Computed values

At the DFT (r2SCAN) level, rock-salt ZrN (-0.75% biaxial strain in the (001) plane) shows a N(E) within ~0.2 eV of EF of 0.319 states/eV per atom, an average Fermi velocity of 10.55 10⁵ m/s, a direction-averaged Drude plasma frequency of 8.994 eV, a free-carrier plasma energy in the ab plane of 9.025 eV, a Drude ħω_p (c-axis component) of 8.933 eV and a direction-averaged ρλ of 6.633 10⁻¹⁶ Ω m². Experiment gives ZrN (Fm-3m) a plasma energy of 7.35 eV (film, 295 K, Drude-Lorentz fit to published optical spectra) and a plasma energy of 8.08 eV (film, Drude-Lorentz fit to a published dielectric function). According to vdW-DF-cx, Au2AgSn (P-6m2) has a N(E) within ~0.2 eV of EF of 0.464 states/eV per atom and an average Fermi velocity of 8.173 10⁵ m/s. At the DFT (r2SCAN) level, C3Si5 (P-4m2) shows a N(E) within ~0.2 eV of EF of 0.198 states/eV per atom. According to WC, A15 Ta3Sn has a N(E) within ~0.2 eV of EF of 1.171 states/eV per atom.